With r²SCAN, we obtain for CsInBr2 (R-3m, No. 166) (under biaxial strain of +2.25% in the (0001) plane) a lattice constant a of 5.066 Å, a lattice constant c of 23.05 Å, a density of 3.963 g/cm³, a mean distance to the nearest neighbour of 3.445 Å, a shortest distance from In to its first shell of neighbours of 3.386 Å and a longest distance from In to its first shell of neighbours of 3.386 Å.
With HSE, we obtain for Ag2CdSiSe4 (I-42m, No. 121) (+0.5% [001] uniaxial strain) a lattice constant a of 5.830 Å, a lattice constant c of 12.22 Å, a density of 5.373 g/cm³, a mean distance to the nearest neighbour of 2.433 Å, a shortest distance from Se to its first shell of neighbours of 2.291 Å and a longest distance from Se to its first shell of neighbours of 2.689 Å.
Calculations on MgAl2Se4 (I-42m, No. 121) (under biaxial strain of +1.5% in the (001) plane) with r²SCAN yield a lattice constant a of 5.544 Å, a lattice constant c of 11.70 Å, a density of 3.642 g/cm³, a mean distance to the nearest neighbour of 2.444 Å, a shortest distance from Mg to its first shell of neighbours of 2.571 Å and a longest distance from Mg to its first shell of neighbours of 2.571 Å.
Calculations on Ti2Rh (I4/mmm, No. 139) with r²SCAN yield a lattice constant a of 3.050 Å, a lattice constant c of 9.808 Å, a density of 7.232 g/cm³, a mean distance to the nearest neighbour of 2.676 Å, a shortest distance from Rh to its first shell of neighbours of 2.676 Å and a longest distance from Rh to its first shell of neighbours of 2.676 Å. When it is measured, a = 3.078, c = 9.882 Å (MoSi2 type). When Ti2Rh (phase not stated) is measured, the density is 6.76 g/cm³.
Calculations on alpha-calcium fluoride with r²SCAN yield a lattice constant a of 5.439 Å, a density of 3.223 g/cm³, a mean distance to the nearest neighbour of 2.355 Å, a shortest distance from Ca to its first shell of neighbours of 2.355 Å and a longest distance from Ca to its first shell of neighbours of 2.355 Å. Experimentally, it has a = 5.45 Å and a density of 3.18 g/cm³ (CaF2 type).
With r²SCAN+rVV10, we obtain for CdI2-type hafnium diselenide a lattice constant a of 3.749 Å, a lattice constant c of 6.210 Å, a density of 7.391 g/cm³, a mean distance to the nearest neighbour of 2.666 Å, a shortest distance from Se to its first shell of neighbours of 2.666 Å and a longest distance from Se to its first shell of neighbours of 2.666 Å. Measurements on it find a = 3.75 Å (hexagonal) and a density of 7.46 g/cm³.
Calculations on Pb2CdSnTe4 (R3m) (+2% uniaxial strain along [0001]) with r²SCAN yield a lattice constant a of 4.497 Å, a lattice constant c of 44.93 Å, a density of 7.319 g/cm³, a mean distance to the nearest neighbour of 3.123 Å, a shortest distance from Pb to its first shell of neighbours of 3.181 Å and a longest distance from Pb to its first shell of neighbours of 3.356 Å.
Calculations on V7Ir (I4/mmm, No. 139) with r²SCAN yield a lattice constant a of 4.209 Å, a lattice constant c of 11.92 Å, a density of 8.627 g/cm³ and a mean distance to the nearest neighbour of 2.554 Å.
Calculations on ZrSn2S2Se4 (P3m1, No. 156) (+2.4% [0001] uniaxial strain) with r²SCAN+D3(BJ) yield a lattice constant a of 3.760 Å, a lattice constant c of 18.76 Å, a density of 5.121 g/cm³, a mean distance to the nearest neighbour of 2.647 Å, a shortest distance from S to its first shell of neighbours of 2.571 Å and a longest distance from S to its first shell of neighbours of 2.605 Å.
Calculations on brownmillerite-type dicalcium aluminate with r²SCAN yield a lattice constant a of 14.37 Å, a lattice constant b of 5.404 Å, a lattice constant c of 5.228 Å, a density of 3.502 g/cm³ and a mean distance to the nearest neighbour of 1.922 Å. When Ca2Al2O5 (Ima2) is measured, a = 14.469 Å (powder, Rietveld refinement, on the paper's own axes) and the density is 3.481 g/cm³ (X-ray density).
Calculations on Sn9Si (R3m) (+2% biaxial strain in the (0001) plane) with r²SCAN yield a lattice constant a of 4.660 Å, a lattice constant c of 55.42 Å, a density of 5.240 g/cm³, a mean distance to the nearest neighbour of 2.792 Å, a shortest distance from Sn to its first shell of neighbours of 2.616 Å and a longest distance from Sn to its first shell of neighbours of 2.855 Å.
With r²SCAN, we obtain for Rb2LiIrBr6 (P-3m1, No. 164) (under biaxial strain of -2.4% in the (11-20) plane) a lattice constant a of 7.287 Å, a lattice constant c of 6.288 Å, a density of 4.792 g/cm³, a mean distance to the nearest neighbour of 2.736 Å, a shortest distance from Br to its first shell of neighbours of 2.506 Å and a longest distance from Br to its first shell of neighbours of 2.675 Å.
With r²SCAN+D3(BJ), we obtain for aluminum thiophosphate (I-4, No. 82) a lattice constant a of 5.488 Å, a lattice constant c of 8.722 Å, a density of 2.354 g/cm³, a mean distance to the nearest neighbour of 2.081 Å and a shortest distance from Al to another atom of 2.263 Å.
Calculations on wurtsalt ZnZrN2 (under biaxial strain of +1.5% in the (0001) plane) with r²SCAN yield a lattice constant a of 3.330 Å, a lattice constant c of 5.242 Å, a density of 6.090 g/cm³, a mean distance to the nearest neighbour of 2.049 Å, a shortest distance from Zr to its first shell of neighbours of 2.146 Å and a longest distance from Zr to its first shell of neighbours of 2.352 Å.
Calculations on Rb3Sc2AlSb3H3 (R3, No. 146) with r²SCAN yield a lattice constant a of 8.093 Å, a lattice constant c of 18.98 Å, a density of 3.432 g/cm³ and a mean distance to the nearest neighbour of 2.296 Å.
Calculations on mercury telluride (F-43m, No. 216) (under 6 GPa pressure) with GGA-PBEsol yield a lattice constant a of 6.280 Å, a density of 8.801 g/cm³, a mean distance to the nearest neighbour of 2.719 Å, a shortest distance from Hg to its first shell of neighbours of 2.719 Å, a longest distance from Hg to its first shell of neighbours of 2.719 Å and a change in volume of -10.23 %. As measured, HgTe (sphalerite, F-43m) at ambient pressure has a = 6.46 Å (298 K) and a density of 8.0855 g/cm³ (298 K, X-ray density).